Task: estimate the PBEsol result for rhombohedral RbAu3Ge (space group R3m, #160).
Answer: cell volume per atom 24 Å³ per atom

Q: What does BEEF-vdW give for monoclinic Hf4S5Se3 (space group Pm, #6)?
A: The cell volume per atom is 25 Å³ per atom.

Task: estimate the mBEEF result for cubic NbV2 (space group Fd-3m, #227).
Answer: cell volume per atom 15 Å³ per atom

Q: What does HSE06 give for triclinic In2AlGaTe4 (space group P1, #1)?
A: The cell volume per atom is 33 Å³ per atom.

Q: What does PET-OMAD-S (machine-learned potential) give for tetragonal HfTiN2S (space group I4mm, #107) ((001) in-plane biaxial strain of -0.5%)?
A: The cell volume per atom is 18 Å³ per atom.

Measurements on KAuF6 (R-3m) find a volume of 14.83 Å³/atom (diffraction).
Task: estimate the PET-MAD-S 1.6 (machine-learned potential) result for rhombohedral potassium hexafluoroaurate(V) (space group R-3m, #166).
Answer: cell volume per atom 15 Å³ per atom

Q: What does AM05 give for rhombohedral Hf2W3Mn (space group R-3m, #166)?
A: The cell volume per atom is 17 Å³ per atom.

Q: What does r2SCANh give for tetragonal scandium orthoarsenate (space group I41/a, #88)?
A: The cell volume per atom is 10 Å³ per atom.

Q: What does r2SCAN give for tetragonal Rb2NbSeCl5 (space group I4mm, #107) (under an applied pressure of 4 GPa)?
A: The cell volume per atom is 25 Å³ per atom.

Q: What does PET-OMat-S (machine-learned potential) give for tetragonal Sc3AlN4 (space group I4/mmm, #139) (under an applied pressure of 5 GPa)?
A: The cell volume per atom is 11 Å³ per atom.

Task: estimate the SevenNet-0 (machine-learned potential) result for monoclinic ZnY2F8 (space group C2/m, #12).
Answer: cell volume per atom 14 Å³ per atom

Task: estimate the BEEF-vdW result for orthorhombic AgHg2BSe4 (space group Pmn21, #31).
Answer: cell volume per atom 26 Å³ per atom